DFT results

With r²SCAN, we obtain for calcium manganese phosphide (CaMn2P2) (P-3m1, No. 164) an E_form of -0.99 eV/atom.

Calculations on NbIBrCl3 (P21) with r²SCAN+rVV10 yield an atomic volume of 32.2 A^3/atom.

With HSE06, we obtain for calcium tin phosphide (CaSnP2) (I-42d, No. 122) a theoretical minimum direct band gap of 2.10 eV.

Calculations on tin monosulfide (SnS) (Pnma, No. 62) with HSE06+D3 yield a theoretical minimum direct band gap of 1.24 eV, a ρ of 5.40 g/cc and a ΔE vs. competing phases of -101 meV atom⁻¹. When it is measured, the smallest direct gap is 1.28 eV (orthorhombic puckered-layer (Pmcn), 300 K, polarized reflection/transmission) and the density is 5.27 g/cm³.

With r²SCAN+rVV10, we obtain for ordered CrSI0.5Cl0.5 (Pmm2, No. 25) a highest hole effective mass in any crystal direction of 5.12 m0, an energy separation to the next band at the valence band maximum of 0.19 eV, a minimum energy separation to the next conduction band for states near the CBM of 0.02 eV and a smallest separation ΔE_min to the next band for near-edge hole states of 0.00 eV.

Calculations on YP2O6F (I212121, No. 24) with LDA yield an E_form of -3.03 eV/atom.

With G₀W₀@r²SCAN, we obtain for cubic BaZrO3 (Pm-3m) a lowest direct QP gap from one-shot GW starting from r2SCAN of 5.47 eV and an Eg,dir − Eg (G0W0 on r2SCAN) of 0.31 eV. In the lab, BaZrO3 (Pm-3m) shows a smallest direct gap of 5.3 eV (cubic perovskite, Γ-Γ).

Calculations on calcium rhodium silicide (CaRh4Si6) (P-6m2, No. 187) with r²SCAN yield a ρ of 6.32 g/cc, a ΔE vs. competing phases of 118 meV atom⁻¹, a cohesive energy (E_coh) of 5.38 eV/atom and a DOS(EF) of 0.20 per eV per atom.